Calculated properties

Crystal, Space group, System, Functional, Remark, Result, measured
trigonal Ca3ZrTi2O9, P-3m1, -, AM05, -, m_h* (harmonic average over directions) 1.300 m0, -
tetragonal Ti5Zn2Al, I4/mmm, -, PET-MAD-S 1.6 (machine-learned potential), -, Voigt–Reuss–Hill shear modulus 54.35 GPa; modulus of elasticity (Hill average) 139.4 GPa; elastic tensor component C11 160.6 GPa; elastic tensor component C12 71.68 GPa; elastic tensor component C13 88.69 GPa; elastic tensor component C33 140.8 GPa, -
BeHgZn3S5, Imm2, -, DFT-PBEsol, -, m_h* (harmonic average over directions) 0.394 m0; Voigt–Reuss–Hill shear modulus 31.98 GPa; modulus of elasticity (Hill average) 84.37 GPa; ν_H 0.319; polycrystalline longitudinal sound velocity 4.965 km/s, -
monoclinic WO3, P21/c, -, DFT-PBEsol, doubtful, m_h* (harmonic average over directions) 1.802 m0, -
hexagonal Co3Si, P63/mmc, -1.5% [1-100] uniaxial strain, DFT-r2SCAN, -, electronic density of states near the Fermi level (within about 0.2 eV) 0.900 states/eV per atom; strain energy 2.889 meV per atom; longitudinal stress in uniaxial tension (+) or compression (−) -6.123 GPa, -
cubic NbAs2, Pa-3, -, DFT-r2SCAN, -, cell volume per atom 21.4 Å³ per atom, "NbAs2 (C2/m): volume 18.01 Å³/atom (295 K, diffraction)"
trigonal MoVSeTe3, P3m1, -, DFT-HSE06, doubtful: it includes the strain energy of another functional's geometry, ΔE_f -0.47 eV/atom, -
orthorhombic Pt2Ni3AgAl6, Amm2, -, DFT-PBEsol, -, calculated band gap 0.00 eV, -
NbSnPtS6, P3m1, at 2 GPa, rev-vdW-DF2, -, cell volume per atom 19.3 Å³ per atom, -
B20 CrGe, -, "(001) in-plane biaxial strain of -3%, no out-of-plane cell relaxation", rSCAN, doubtful, strain energy 27.25 meV per atom; average in-plane stress (σ_xx + σ_yy)/2 (tensile > 0) -11.26 GPa, -
tetragonal VMn2Si, P4/mmm, "(001) biaxial strain, ε = +1.5%", DFT (LDA), -, electronic density of states near the Fermi level (within about 0.2 eV) 0.923 states/eV per atom; mean magnitude of the group velocity on the Fermi surface 2.364 10⁵ m/s; spin polarization ratio near the Fermi energy -26.87 %; maximum atom-resolved spin moment 0.361 μB, -
tetragonal Li2GeI4, I4/mmm, -, DFT-HSE06, -, calculated lowest direct bandgap 1.272 eV; m_h* (harmonic average over directions) 0.149 m0, -